Task: estimate the PET-OMat-S (machine-learned potential) result for CuFeSe2 (R-3m) (started as C2/m).
Answer: formation energy -0.02 eV per atom

Q: What does PBE give for alpha-PbO2-type SnO2 (Pbcn)?
A: The formation energy is -1.62 eV per atom.
Experiment gives SnO2 (tetragonal, P42/mnm) a formation enthalpy of -577.6 kJ/mol (298.15 K).

Task: estimate the WC result for LuInGa2O6 (R3) (remark: doubtful: it includes the strain energy of another functional's geometry).
Answer: formation energy -2.26 eV per atom

Q: What does r2SCAN give for Co3Ag3In2Bi2 (Pmm2) (remark: doubtful: it includes the strain energy of another functional's geometry)?
A: The formation energy is 0.31 eV per atom.

Q: What does MACE-MPA-0 (machine-learned potential) give for PdRuCo4Pt2 (P2/m)?
A: The formation energy is 0.06 eV per atom.

Task: estimate the MACE-MPA-0 (machine-learned potential) result for SnLa2TiO6 (R-3).
Answer: formation energy -2.95 eV per atom

Task: estimate the PW91 result for HfTiVN3 (P3m1).
Answer: formation energy -1.50 eV per atom

Task: estimate the SevenNet-0 (machine-learned potential) result for ordered CuAl0.5Ga0.5S2 (P-3m1).
Answer: formation energy -0.53 eV per atom

Q: What does LAK give for SnMoS4 (P-6m2) (remark: doubtful: it includes the strain energy of another functional's geometry)?
A: The formation energy is -0.44 eV per atom.

Q: What does r2SCAN give for LaSc2SbO6 (R32) (remark: doubtful: it includes the strain energy of another functional's geometry)?
A: The formation energy is -3.11 eV per atom.

Q: What does PBE give for RuCo (Pm-3m) (remark: doubtful: it includes the strain energy of another functional's geometry)?
A: The formation energy is 0.38 eV per atom.

Task: estimate the MACE-MPA-0 (machine-learned potential) result for BaSc2SnO6 (R32).
Answer: formation energy -2.77 eV per atom

Task: estimate the SCAN result for Sc4YN5 (R-3m) (remark: doubtful: it includes the strain energy of another functional's geometry).
Answer: formation energy -2.15 eV per atom

Q: What does LDA give for TiMoS2Se2 (P3m1)?
A: The formation energy is -1.04 eV per atom.

Q: What does r2SCAN+rVV10 give for a sheet of TaMoSe2S2 (remark: doubtful: it includes the strain energy of another functional's geometry)?
A: The formation energy is -0.92 eV per atom.

Task: estimate the r2SCAN result for Co2ZrSi2 (I4/mmm) (remark: doubtful: it includes the strain energy of another functional's geometry).
Answer: formation energy -0.75 eV per atom

Q: What does PBE give for Co3Cu4Pt (P3m1) (remark: doubtful: it includes the strain energy of another functional's geometry)?
A: The formation energy is 0.09 eV per atom.

Q: What does LDA give for Al3B3N4As2 (Cm)?
A: The formation energy is -0.52 eV per atom.

Task: estimate the PBE+D3(BJ) result for Ga3As2Sb (I-4m2).
Answer: formation energy -0.22 eV per atom

Q: What does r2SCAN give for Cd4S3Se (R-3m) (remark: doubtful: it includes the strain energy of another functional's geometry)?
A: The formation energy is -0.71 eV per atom.

Q: What does PBE give for KScSn2O6 (Amm2)?
A: The formation energy is -1.93 eV per atom.

Task: estimate the LDA result for ordered In0.4Ga0.2Al0.4As (R3m) (remark: doubtful: it includes the strain energy of another functional's geometry).
Answer: formation energy -0.31 eV per atom

Q: What does PBE give for WO2 (P2_1/c)?
A: The formation energy is -1.60 eV per atom.
Experimentally, it has a formation enthalpy of -589.6 kJ/mol (298 K, Kubaschewski thermochemical tables).

Task: estimate the PBE result for Li2BiAsF12 (P-1).
Answer: formation energy -2.27 eV per atom